First-principles data

BeCN2 (I-4m2), +4.5% biaxial strain in the (001) plane by TM => volume 10.1 Å³ per atom
ScAlSb2S6 (R3m) by HSE06+D3(BJ) => volume 20.9 Å³ per atom
Cu2Sb-type manganese aluminum germanide, +1% isotropic strain within the (110) plane by HSE06 (remark: doubtful) => volume 16.8 Å³ per atom [observed: unstrained MnAlGe (P4/nmm): volume 15.15 Å³/atom (diffraction)]
BeZnCd2SeTe3 (Amm2) by AM05+U => volume 27.9 Å³ per atom